DFT results

According to DFT-r2SCAN, Hg8SSeTe6 (Pmm2) has a crystal density of 7.679 g cm⁻³, a mean NN distance of 2.736 Å, a cell parameter a of 9.131 Å, a unit-cell edge length b of 9.146 Å, a c-axis lattice parameter of 6.425 Å and a mean bond length at the Hg site for 4-fold coordination of 2.796 Å.
According to HSE06@PBE, the (11-20) facet of Al$_2$PAs (No. 160) (4.0-Å-thick slab) has a CBM depth below vacuum of 3.4 eV.
According to DFT-r2SCAN, zinc blende SnC (remark: doubtful: it includes the strain energy of another functional's geometry) has a heat of formation of 0.7 eV/atom.
According to SCAN, SnZr$_2$GeO$_8$ (No. 71) has a calculated band gap of 2.5 eV.
According to HSE06@PBE, a sheet of In2TeSe (P3m1) (3 layers) (remark: doubtful) has an E$_{vac}$ − E$_{VBM}$ of 5.6 eV.
According to vdW-DF-C09, the (1 0 0) facet of Rh2O3(II)-type In$_2$O$_3$ (4.0-Å-thick slab) (remark: doubtful: it includes the strain energy of another functional's geometry) has a specific surface energy of 1.5 J m⁻².
According to DFT-HSE06, a two-dimensional structure of lead bromide (PbBr$_2$) (No. 166) (3L) has a calculated band gap of 3.5 eV. In the lab, bulk PbBr2 (Pnma) shows a band gap of 4.1 eV (8 K, two-photon excitation spectroscopy).
According to HSE06@PBE, N$_{\mathrm{O}}$ in tetragonal ZrO$_2$ (dopant: N, 25%) (remark: doubtful) has a calculated largest gap near E$_F$ of 1.699 eV. In the lab, undoped ZrO2 (tetragonal, P42/nmc) shows a band gap of 5.8 eV.